Computed values

ordered In0.5Ga0.5S [R3m] by MACE-MPA-0+D3(BJ) (machine-learned potential) → bulk modulus B_0 25 GPa
aluminum orthophosphate [I-4] by PBEsol → bulk modulus B_0 19 GPa [observed: AlPO4 (phase not stated): bulk modulus 36 GPa]
anti-Ruddlesden-Popper Sr4Sb2O [I4/mmm] by PBEsol → bulk modulus B_0 45 GPa
Ba2SnPbO6 [P4/mmm] by MACE-MPA-0 (machine-learned potential) → bulk modulus B_0 113 GPa
β-lead difluoride by LDA → bulk modulus B_0 88 GPa [observed: bulk modulus 63 GPa (at 296 K, from adiabatic elastic data)]
Sr2RuSnO6 [Fm-3m] by MACE-MPA-0 (machine-learned potential) → bulk modulus B_0 145 GPa
tungsten(VI) sulfide [Pm-3m] by WC → bulk modulus B_0 103 GPa
KNaTa2O6 [P4/mmm] by SevenNet-l3i5+D3(BJ) (machine-learned potential) → bulk modulus B_0 194 GPa
fcc metallic silver by optB86b-vdW → bulk modulus B_0 107 GPa [observed: bulk modulus 104 GPa (single crystal, 300 K, ultrasonic pulse-echo)]
Fe4Pd [R-3m] by EAM (force field) → bulk modulus B_0 183 GPa
Ta2NbN3 [Pmm2] by PET-OMat-S (machine-learned potential) → bulk modulus B_0 300 GPa
IrInAs [F-43m] by PET-MAD-S 1.6 (machine-learned potential) → bulk modulus B_0 128 GPa
Hg3S2Te [P3m1] by SevenNet-0 (machine-learned potential) → bulk modulus B_0 40 GPa
LiCaZn2 [F-43m] by RPBE → bulk modulus B_0 52 GPa
Co2RuPtCu4 [P4mm] by SevenNet-0 (machine-learned potential) → bulk modulus B_0 168 GPa
WMoS2Se2 [P-6m2] by optB88-vdW → bulk modulus B_0 52 GPa
MnCoNi6 [P4/mmm] by PET-OMat-S (machine-learned potential) → bulk modulus B_0 181 GPa
SnSi5 [P3m1], on the lattice of GeSi5 by PBEsol → bulk modulus B_0 110 GPa
Cs2Cd2Br3F3 [R-3m] by PBEsol → bulk modulus B_0 41 GPa
RbBi2 [Fd-3m] by r2SCAN → bulk modulus B_0 31 GPa
ordered AlP0.5Sb0.5 [P-4m2] by MACE-MPA-0 (machine-learned potential) → bulk modulus B_0 72 GPa
fcc aluminium by PBE+rVV10L → bulk modulus B_0 81 GPa [observed: bulk modulus 75 GPa (pure, soft)]
ordered ZnS0.5Se0.5 [P3m1] by Stillinger-Weber (force field) → bulk modulus B_0 84 GPa
ordered In0.625Sc0.375N [Cmm2] by PET-MAD-S 1.6 (machine-learned potential) → bulk modulus B_0 136 GPa